* Co₈Nb₃Ta [P-4m2, No. 115], -2% biaxial strain in the (001) plane: PBE cell volume per atom 12.5 A^3/atom
* greenockite (cadmium sulfide), +1% biaxial strain in the (10-10) plane: HSE06@PBE computed E_gap 2.04 eV; vs experiment: unstrained CdS (wurtzite, P63mc): band gap 2.42 eV (at Γ)
* WNbO₄ [Cmmm, No. 65]: PBEsol DOS within ~0.2 eV of E_F 0.499 states/eV per atom
* ZnMg₃O₄ [R-3m, No. 166], +0.5% uniaxial strain along [0001]: SevenNet-0 (machine-learned potential) strain energy per atom 0.190 meV per atom, stress along the uniaxial loading direction (positive for tension) 1.224 GPa
* InGa3Se2S2 [P3m1], at 3 GPa: PBE+D3(BJ) lowest zone-centre optic mode frequency (negative when imaginary) 29.57 1/cm
* selenium [Pbam, No. 55]: rev-vdW-DF2 cell volume per atom 23.1 A^3/atom; vs experiment: Se (P21/c): volume 30.28 Å³/atom (diffraction)
* ZrTiN2 [P-3m1], on the lattice of ZrMoN2: PW91 DOS within ~0.2 eV of E_F 0.526 states/eV per atom, average v_F 3.785 10⁵ m/s
* PbMg [Pmma, No. 51], +2% uniaxial strain along [010], other dimensions held: PBEsol average nearest-neighbor distance 3.220 Å, shortest Mg–X distance (X in the first shell) 3.220 Å, distance from Mg to its farthest first-shell neighbor 3.843 Å